According to HSE06@PBE, wurtzite magnesium telluride has a calculated bandgap energy of 3.3 eV. Measurements on it find a band gap of 3.49 eV (β, wurtzite, direct).
According to GW (G0W0@PBE), wurtzite aluminum arsenide in P6_3mc, #186 has a calculated E_g (direct) of 2.614 eV. Measurements on AlAs (zincblende, F-43m) find a smallest direct gap of 3.02 eV (300 K, earlier measurement quoted from literature).
According to rSCAN, BP in P63/mmc (remark: doubtful: it includes the strain energy of another functional's geometry) has a ΔH_f of 0.9 eV/atom. In experiments on BP (cubic, F-43m), the formation enthalpy is -29 kcal/mol (295 K, from violet phosphorus).
According to SevenNet-0+D3(BJ) (machine-learned potential), ZnSnO2 in I4mm, #107 has an incompressibility of 85 GPa.
According to r2SCAN, Pd in Fm-3m has a near-Fermi-level density of states (DOS, window half-width ≈ 0.2 eV) of 2.069 states/eV per atom and a mean Fermi speed of 2.900 10⁵ m/s.
According to MACE-MPA-0 (machine-learned potential), RhCd2 in P4/mmm, #123 (+1.6% biaxial strain parallel to (001), zero out-of-plane strain) (remark: without LO-TO splitting) has a highest phonon wavenumber at q = 0 (without LO–TO splitting) of 178 cm-1.
According to HSE06@PBE, hafnium orthosilicate in Cmmm, #65 (strained +4.5% in shear between [010] and [100]) has a calculated E_g (direct) of 3.812 eV.
At the r2SCAN+rVV10 level, MgSnS2 in P4/nmm, #129 shows a directional harmonic mean hole mass ⟨1/m_h*⟩⁻¹ of 1.166 m0.
At the r2SCAN level, SnGeSe4 in Cmmm shows a theoretical density of 5.444 g/cm3, an average nearest-neighbor distance ⟨d_NN⟩ of 2.593 Å, an a-axis length of 8.931 Å, a cell parameter along the b axis of 8.965 Å, a cell parameter along the c axis of 3.865 Å and a mean distance between the selenium site and the 3 closest atoms of 2.644 Å.
According to r2SCAN, Cs3Mn2CrF12 in Amm2, #38 has a net spin moment of 0.6 μB/atom.
According to r2SCAN, TiCd in P4/nmm, #129 has a ΔH_f of -0.1 eV/atom.
At the PET-MAD-S 1.6 (machine-learned potential) level, Cd2HgS2Se in P3m1, #156 (remark: without LO-TO splitting) shows a highest phonon wavenumber at q = 0 (without LO–TO splitting) of 286 cm-1.
According to MACE-MPA-0 (machine-learned potential), magnesium tin nitride in I-42d, #122 has a ΔH_f of -0.4 eV/atom.
At the PET-OMat-S (machine-learned potential) level, MgCd2SeTe2 in P3m1, #156 (-2.4% strain applied along the [1-100] axis) shows a mean atomic volume of 33 Å3/atom.
According to PET-OMAD-S+D3(BJ) (machine-learned potential), Tl3Ga3Se5Te in Cm, #8 has an incompressibility of 34 GPa.
At the PBE level, a sheet of W2Se3S (+1% uniaxial strain along a shortest lattice vector) shows an electron band mass of 0.34 m0.
According to LDA, CoTiCu2 in Pmmm (on the lattice of CoNiCu2) has a net spin moment of 0.0 μB/atom.
According to LDA, MoReS4 in P-6m2, #187 has a mean atomic volume of 17 Å3/atom.
According to LDA+U, ZnSnO3 in R32 (at 2.5 GPa) has a mean atomic volume of 11 Å3/atom.
According to PBE, strontium magnesium fluoride in Pmn2_1, #31 has an a-axis length of 3.788 Å, a cell parameter along the b axis of 6.044 Å, a cell parameter along the c axis of 6.836 Å, a theoretical density of 3.987 g/cm3 and an average nearest-neighbor distance ⟨d_NN⟩ of 2.144 Å. As measured, SrMgF4 (Cmcm) has a density of 3.9 g/cm³ (X-ray density, X-ray powder diffraction).
At the r2SCAN level, TaNbC2 in C2/m, #12 (-1.6% strain applied along the [001] axis) shows a longest Ta bond length in the first coordination shell of 2.235 Å and a mean transverse normal strain of 0.405 %.
At the MACE-MPA-0 (machine-learned potential) level, RuNiCoAl2 in I4mm, #107 shows a mean atomic volume of 13 Å3/atom.
At the PET-OMAD-S (machine-learned potential) level, SrSiP2 in P3m1, #156 (remark: doubtful: it includes the strain energy of another functional's geometry) shows a ΔH_f of -0.2 eV/atom.
At the PBE level, IrRh2Sn in I4/mmm, #139 (+3.6% strain applied along the [001] axis) shows a near-Fermi-level density of states (DOS, window half-width ≈ 0.2 eV) of 1.217 states/eV per atom, a mean Fermi speed of 2.187 10⁵ m/s, a strain energy per atom of 12.95 meV/atom and a uniaxial stress (+ tensile, − compressive) of 7.229 GPa.
According to AM05, Au3Se2 in P-421m (remark: doubtful: it includes the strain energy of another functional's geometry) has a ΔH_f of 0.2 eV/atom.
At the PBE level, Os2B3C in Pmn2_1, #31 (at a pressure of 8 GPa) shows a calculated bandgap energy of 0.0 eV.
According to PBE, a sheet of WTe2 (+0.75% biaxial strain in its plane) has an electron band mass of 0.30 m0.
According to PBE+U, SrLuNi4O7 in Cmc2_1, #36 has an a-axis length of 6.234 Å, a cell parameter along the b axis of 10.59 Å and a cell parameter along the c axis of 10.34 Å.
According to PBE, Ga3AlNAs3 in Cm, #8 has a theoretical density of 4.890 g/cm3, an average nearest-neighbor distance ⟨d_NN⟩ of 2.215 Å, an a-axis length of 12.69 Å, a cell parameter along the b axis of 3.878 Å, a cell parameter along the c axis of 6.676 Å and a lattice angle β of the conventional cell of 100.8 degrees.
According to PET-MAD-S 1.6 (machine-learned potential), MgHg4Se2Te3 in I-4m2, #119 (remark: without LO-TO splitting) has a highest phonon wavenumber at q = 0 (without LO–TO splitting) of 268 cm-1.
According to LAK, CdInAlO4 in R3m has a ΔH_f of -2.2 eV/atom.
According to HSE06, ScGaN2 in Pna2_1, #33 (at the lattice parameters of ScAlN2) has a calculated bandgap energy of 4.5 eV.